Al6C3N2 (R-3m), Re substituting for Al (next to 1 N), 1 in 24 by mBEEF (remark: doubtful: it includes the strain energy of another functional's geometry) → substitution energy 4.82 eV
ScYTe$_{3}$(010) surface (P2$_{1}$/m, No. 11), thickness t = 4.2 Å by HSE06 → calculated band gap 2.07 eV
Ti8Nb8Mo15Pb (Immm) by vdW-DF3-opt1 → density of states within about 0.4 eV of the Fermi level 1.061 states/eV per atom
Sn$_{3}$Pd$_{2}$RhYLa$_{2}$, (010)-oriented film, thickness ≈ 13 Å, indexed as {10-10} in the underlying hexagonal cell by r²SCAN → density of states within about 0.2 eV of the Fermi level 0.494 states/eV per atom
Au5CuBi4 (I4), (110) surface, 6.1 Å film by LDA (remark: doubtful) → density of states within about 0.2 eV of the Fermi level 0.380 states/eV per atom
Co3PtCu5 (Fmm2) by PBEsol → volume 11.5 Å³/atom
HgCd$_{3}$Se$_{4}$ (Pmn2$_{1}$, No. 31) by PBEsol → calculated gap between filled and empty levels 0.152 eV
Rh$_{3}$LaMg$_{9}$ (P$\bar{1}$, No. 2), Rh$_{\mathrm{Mg}}^{0}$ center (next to 8 Mg and 2 Rh), 26-atom supercell by r²SCAN → density of states within about 0.4 eV of the Fermi level 0.627 states/eV per atom
Pd8AuSn6 (R-3) by BEEF-vdW → calculated band gap 0.00 eV
MgRhCoSi (F-43m), neutral Co-on-Mg antisite, 32-atom cell, from the pure elements by MS-B86bl (remark: doubtful: it includes the strain energy of another functional's geometry) → formation energy 0.46 eV
TiW2MoAl12 (Pmm2), neutral Mo-on-W antisite (site 2 of 2), 32-atom cell, from the pure elements by PBEsol → formation energy -0.63 eV
ZrMgN$_{2}$(110) surface (I4$_{1}$/amd, No. 141), thickness t = 4.7 Å by r²SCAN → electron affinity 3.32 eV
Al$_{6}$NP$_{4}$As (Pm, No. 6), Te$_{\mathrm{P}}$ center (site 4 of 4), 1 out of 8 by AM05 → calculated gap between filled and empty levels 0.000 eV
Sc4O5 (I4/m), neutral H interstitial, 36-atom cell by PBEsol → density of states within about 0.4 eV of the Fermi level 0.283 states/eV per atom
Sn$_{5}$GaMn$_{6}$Zr (P$\bar{6}$m2, No. 187), Sn$_{\mathrm{i}}^{0}$ center, 39-atom supercell by BEEF-vdW → density of states within about 0.4 eV of the Fermi level 0.711 states/eV per atom, spin polarisation near the Fermi level -7.83 %, largest spin moment on one atom 2.873 μB
In4HgTe3 (P2/c) by BEEF-vdW → calculated band gap 0.00 eV
ilmenite NiTiO3 (R-3), Cd substituting for Ni, 1 in 8 by HSE12s (remark: not the ground state) → calculated widest gap near the Fermi level 4.924 eV, calculated gap between filled and empty levels 4.924 eV, net spin moment of the cell 14 μB, largest spin moment on one atom 1.802 μB
Si$_{5}$Ge$_{7}$N$_{16}$ (P1, No. 1), V$_{\mathrm{N}}^{0}$ center (site 10 of 16), 28-atom supercell by r²SCAN → net spin moment of the cell 1 μB, largest spin moment on one atom 0.252 μB
Sc$_{4}$C$_{2}$SSe (Amm2, No. 38) by HSE06 → volume 15.8 Å³/atom
Cr3Si-type PtNb$_{3}$ by r2SCAN-L → volume 17.4 Å³/atom; vs expt.: volume = 17.16 Å³/atom (diffraction)
Ti2FeRh2CuAl2 (P-4m2), neutral Fe-on-Cu antisite, 32-atom cell by r2SCAN+rVV10 → density of states within about 0.4 eV of the Fermi level 0.356 states/eV per atom
Al$_{3}$Fe$_{2}$Si (Fd$\bar{3}$m, No. 227), Cu$_{\mathrm{Al}}$ center, 1 out of 12 by HISS → density of states within about 0.4 eV of the Fermi level 0.254 states/eV per atom
Cu$_{2}$Ru$_{3}$TaTi$_{4}$ (Cm, No. 8), Ta$_{\mathrm{Ti}}^{0}$ center (site 4 of 4), 30-atom supercell, elemental reference states by r2SCAN+SOC (remark: doubtful: it includes the strain energy of another functional's geometry) → formation energy 0.75 eV
Sn$_{2}$Al$_{3}$CoSc$_{3}$(10$\bar{1}$0) surface (P$\bar{6}$2m, No. 189), thickness t = 12.0 Å by PBEsol → density of states within about 0.2 eV of the Fermi level 0.575 states/eV per atom